Y2VIr3 [R-3m]; optPBE-vdW; formation energy from the elements -0.87 eV atom⁻¹
Cs2CuAuCl2Br4 (100) surface [I4/mmm], 11.2 Å film; HSE06; conduction band minimum below the vacuum level 4.92 eV
Sc3CoCu2 (010) surface [Cmmm], 13.4 Å film; HSE12s; magnetic moment 0.02 μB per atom
Y3Fe2B2N3 [I4/mmm], (100) surface, 3.4 Å film; PBEsol; calculated Eg 0.00 eV
K2Mg2AsBi [P4mm], Ca substituting for Mg, 1 in 8; HSE06; ΔE_sub -0.47 eV
SnSSe [Pmc2_1]; HSE06+D3(BJ); calculated Eg 1.34 eV [observed: SnSSe (alloy, P-3m1): band gap = 1.59 eV (nanostructure, diffuse reflectance)]
MoNi4 [I4/m], (101) surface, 6.0 Å film; PBEsol; density of states N(E) averaged over approximately EF ± 0.2 eV 1.312 states/eV per atom
M-type yttrium tantalate, hydrogen-for-oxygen substitution (3-fold site), 1 in 16; DD-PBE0; calculated largest Eg near the Fermi energy 3.879 eV; calculated energy gap between occupied and unoccupied states 2.300 eV; net μ_spin per cell 1 Bohr magnetons [observed: undoped YTaO4 (C2/c): band gap = 5.0 eV (transmittance)]
AuCu6In2 [C2/m]; r2SCAN; density of states N(E) averaged over approximately EF ± 0.4 eV 0.285 states/eV per atom
Ti2Fe2RhPtAl2 [P-4m2], gold-for-rhodium substitution, 1 in 4; PBEsol+DMFT; maximum long-time d-shell magnetic moment in the paramagnetic phase 0.938 Bohr magnetons; largest unscreened (instantaneous) d-shell local moment 1.831 Bohr magnetons
Mg2LaPt [Cmcm]; optB86b-vdW; density of states N(E) averaged over approximately EF ± 0.2 eV 0.573 states/eV per atom
cobalt monogermanide (CoGe) [Pnma], (100)-oriented surface, 10.7 Å film; BEEF-vdW (remark: doubtful); work function φ 4.91 eV
Pd4Ag3AuZn2 [Amm2]; r2SCAN; avg. distance from Ag to its 12 NNs 2.885 angstrom
Mn5Fe, (010) film, about 11 Å thick; PBEsol (remark: doubtful); density of states N(E) averaged over approximately EF ± 0.2 eV 1.528 states/eV per atom; spin polarization around the Fermi energy 2.28 %; largest local spin magnetic moment μ_spin 1.884 Bohr magnetons
CdZn7S6Te2 [Cm], neutral Cd interstitial, 32-atom cell, from the pure elements; HSE06 (remark: doubtful: it includes the strain energy of another functional's geometry); ΔEf 3.42 eV
MoIr2Co [I4/mmm]; r2SCAN+rVV10 (remark: doubtful: it includes the strain energy of another functional's geometry); formation energy from the elements -0.20 eV atom⁻¹